{"formula": "BCT-zinc monoxide", "case": "(001)-plane biaxial strain: +1%", "xc": "PBEsol", "volume [Å³ per atom]": 13, "lab value": "unstrained ZnO (P63mc): volume = 11.90 Å³/atom (298 K, diffraction)"}
{"formula": "AgFeAsCl", "sg": "R3m, rhombohedral", "xc": "MACE-MPA-0 (machine-learned potential)", "remark": "not the ground state; doubtful: it relaxed to a cell whose proportions differ from the given one's by over 8%", "volume [Å³ per atom]": 20}
{"formula": "Li-Pd-Sn compound LiPdSn2", "sg": "Fm-3m, cubic", "xc": "PBEsol", "volume [Å³ per atom]": 19}
{"formula": "rock-salt SnSe", "sg": "Fm-3m", "xc": "SevenNet-l3i5 (machine-learned potential)", "volume [Å³ per atom]": 28, "lab value": "volume = 27.27 Å³/atom (diffraction)"}